Computed values

At the SOGGA level, Pd4AuSn (C2/m) (+0.75% uniaxial strain along [001]) shows a volume of 15.5 A^3/atom.
At the SCAN level, HfFeIrIn (F-43m) shows a volume of 15.6 A^3/atom.
According to r²SCAN, CdPtSn2O6 (Cmmm) (at a pressure of 1.5 GPa) has a volume of 12.5 A^3/atom.
According to r²SCAN, YZrCu2 (Amm2) has a volume of 19.3 A^3/atom.
At the GGA-PBEsol level, MgCd2Hg2Te5 (R3m) (+1% biaxial strain in the (0001) plane) shows a volume of 34.5 A^3/atom.
According to r²SCAN, ordered AlAs0.25Sb0.75 (Pmm2) has a volume of 27.7 A^3/atom.
At the r²SCAN level, Ga2Al3N5 (R3m) (-1.2% biaxial strain in the (0001) plane) shows a volume of 10.6 A^3/atom.
According to HSE, FeNi4 (Immm) (+1.5% (100) biaxial strain) has a volume of 11.5 A^3/atom.
At the r²SCAN level, HfZr2SiO8 (I-42m) (at a pressure of 5 GPa) shows a volume of 10.5 A^3/atom.
At the rSCAN level, LaAuSi (P6_3mc) (remark: doubtful) shows a volume of 23.3 A^3/atom.
According to rev-vdW-DF2, ordered Cs0.25K0.75Cl (Cmmm) has a volume of 33.9 A^3/atom.
At the r²SCAN level, Co4AlIn2Ge (Pmmm) (+1.5% (001) biaxial strain) shows a volume of 13.7 A^3/atom.
At the GGA-PBEsol level, HfAuCu4 (F-43m) (at 8 GPa) shows a volume of 12.9 A^3/atom.
According to SevenNet-0 (machine-learned potential), SrCu (Cmcm) has a volume of 28.4 A^3/atom.
At the GGA-PBEsol level, γ-MoC (P-6m2) (+1% biaxial strain in the (0001) plane) shows a volume of 10.3 A^3/atom.
At the r²SCAN level, ordered K0.5Cs0.5MgAs (P4mm) shows a volume of 29.5 A^3/atom.
According to PET-MAD-S 1.6 (machine-learned potential), ordered In0.5Ga0.5S0.5Te0.25Se0.25 (Pm) (remark: doubtful: it relaxed to a cell whose proportions differ from the given one's by over 8%) has a volume of 26.9 A^3/atom.
At the HSE level, HfSnSi2CGe3 (Cm) shows a volume of 20.1 A^3/atom.
At the GGA-PBEsol level, Lu2SSe2 (Immm) shows a volume of 25.0 A^3/atom.
At the rigid-ion Morse (force field) level, ordered Ge0.75Si0.25O2 (Immm) shows a volume of 9.1 A^3/atom.
According to GGA-PBEsol, PdCu2Sn4 (R-3m) has a volume of 20.0 A^3/atom.
According to r²SCAN, ordered Mg0.25Cd0.25Zn0.5Se (P3m1) has a volume of 25.1 A^3/atom.
At the r2SCAN+D3(BJ) level, ZnTiO3 (P-1) shows a volume of 13.8 A^3/atom.
At the HSE level, BaP2 (I4_1/amd) shows a volume of 24.8 A^3/atom.
According to PET-OMAD-S (machine-learned potential), ordered Sr0.5Ca1.5AuSb (P-4m2) has a volume of 26.2 A^3/atom.
At the r²SCAN level, ordered Ta0.5Nb0.5WMo4 (P-1) (+1.2% (100) biaxial strain) shows a volume of 16.2 A^3/atom.
According to DFT-LDA, ordered BaMgTe0.5Se1.5 (Pm) has a volume of 27.7 A^3/atom.
At the optB88-vdW level, Sc3TaN4 (Cmmm) shows a volume of 11.1 A^3/atom.
At the PET-MAD-S 1.6 (machine-learned potential) level, MgZnSi2Sb4 (I-4) shows a volume of 28.8 A^3/atom.
As measured, unstrained TaB (Cmcm) has a volume of 11.21 Å³/atom (diffraction). At the HSEsol level, tantalum monoboride (TaB) (Cmcm) (+1.6% (001) biaxial strain) shows a volume of 11.3 A^3/atom.
At the PET-OMAD-S+D3(BJ) (machine-learned potential) level, ordered Mg0.25Cd0.75S (P3m1) shows a volume of 23.5 A^3/atom.
When HgS (P3221) is measured, the volume is 23.55 Å³/atom (diffraction). According to r²SCAN, cinnabar (mercury sulfide) (P3_221) has a volume of 25.4 A^3/atom.